GGA-PBEsol run on monoclinic ordered Ti₂GaSn₁.₅Ge₁.₅ (Cm, monoclinic) finished: volume = 17.5 Å³/atom
r²SCAN run on trigonal Li₂NbF₆ (P-31m, trigonal) finished: volume = 10.7 Å³/atom [measured: volume = 10.95 Å³/atom (diffraction)]
MACE-MPA-0 (machine-learned potential) run on cubic MnRhCoGa (F-43m, cubic) finished: volume = 13.1 Å³/atom
GGA-PBEsol run on triclinic ordered Ba₂SiTe₂.₅S₁.₅ (P1, triclinic) finished: volume = 34.0 Å³/atom
rev-vdW-DF2 run on monoclinic Hf₂TiSnS₆Se₂ (Cm, monoclinic) finished: volume = 22.4 Å³/atom
r²SCAN run on rhombohedral Pb₃Sn₂Se₄Te (R3m, rhombohedral) finished: volume = 29.7 Å³/atom
r²SCAN run on orthorhombic VGe₃O₈ (Immm, orthorhombic) finished: volume = 9.5 Å³/atom
r²SCAN run on tetragonal SnZn₂HgS₄ (P-42m, tetragonal) finished: volume = 24.2 Å³/atom
PET-OMat-S (machine-learned potential) run on Hf4TeSe3 (C2) finished: volume = 20.6 Å³/atom
r²SCAN run on monoclinic W₂S₅O (C2/m, monoclinic) finished: volume = 27.0 Å³/atom
GGA-PBEsol run on trigonal Sr₃Bi₂ (P-3m1, trigonal) finished: volume = 39.2 Å³/atom
GFN1-xTB (tight binding) run on hexagonal ordered Sn₀.₅Ge₀.₅ (P6₃/mmc, hexagonal) finished: volume = 28.4 Å³/atom